niobium selenide (NbSe2), isolated sheet by PBE → WF 5.0 eV
tetragonal intermetallic Fe3Co2Al in P4/mmm, tetragonal, (110) facet, thickness t = 7.9 Å by r2SCAN → WF 4.8 eV
MgSiP2 in R-3m, (10-10) surface, 7.1 Å film by LDA → WF 4.9 eV
cubic Al in Fm-3m, cubic, (111) facet, thickness t = 4.7 Å by PBE → WF 4.2 eV; vs measured: work function 4.25 eV (fcc, (111) face)